crystal & space group & system & method & remark & highest Γ-point phonon frequency [cm^-1] & experimental value \\
\hline
Al4PAs2Sb & R3m & +2% uniaxial strain along [0001] & GGA-PBEsol & without LO-TO splitting & 411 & - \\
intermetallic Ag4ZnCuAl2 & Cmmm & on the lattice of Pd4ZnCuAl2 & HSE06 hybrid DFT & without LO-TO splitting & 305 & - \\
In2Al3As3P2 & R3m & at 4.5 GPa & r2SCAN meta-GGA & without LO-TO splitting & 479 & - \\
intermetallic V3Fe & Pm-3n & - & MACE-MPA-0 (machine-learned potential) & without LO-TO splitting & 228 & - \\
hafnium germanide (Hf2Ge) & I4/mcm & - & r2SCAN meta-GGA & without LO-TO splitting & 251 & - \\
RbAu2PTe4 & I222 & - & rev-vdW-DF2 & doubtful: it relaxed to a cell whose proportions differ from the given one's by over 8%; without LO-TO splitting & 316 & - \\
intermetallic TiCoPtGa & I-4m2 & at 8 GPa & HSE06 hybrid DFT & without LO-TO splitting & 308 & - \\
titanium selenide (Ti2Se3) & R-3c & +0.5% biaxial strain in the (0001) plane & GFN1-xTB (tight binding) & without LO-TO splitting & 259 & - \\
HfSeTe & P63mc & - & r2SCAN+D3(BJ) & without LO-TO splitting & 209 & - \\
CuAlCOCl4 & P-1 & +0.5% uniaxial strain along [100] & PET-OMat-S+D3(BJ) (machine-learned potential) & without LO-TO splitting & 2123 & - \\
ordered Hf0.5Ti1.5C & Pm & - & PET-OMat-S (machine-learned potential) & without LO-TO splitting & 657 & - \\
intermetallic Ta2V3 & Fmmm & at 8 GPa & GGA-PBEsol & without LO-TO splitting & 269 & - \\
ordered GeS0.5Te0.5 & R-3m & - & r2SCAN meta-GGA & without LO-TO splitting & 233 & - \\
BaSrZn2 & P4/mmm & - & GGA-PBEsol & without LO-TO splitting & 115 & - \\
intermetallic PdAuZn & I4mm & +2.25% biaxial strain in the (001) plane & PET-OMAD-S (machine-learned potential) & without LO-TO splitting & 193 & - \\
rock salt gallium monotelluride & Fm-3m & +0.75% biaxial strain in the (001) plane & optB88-vdW & without LO-TO splitting & 83 & unstrained GaTe (monoclinic layered, C2/m): highest zone-centre phonon = 283 cm⁻¹ (single crystal, 300 K, micro-Raman) \\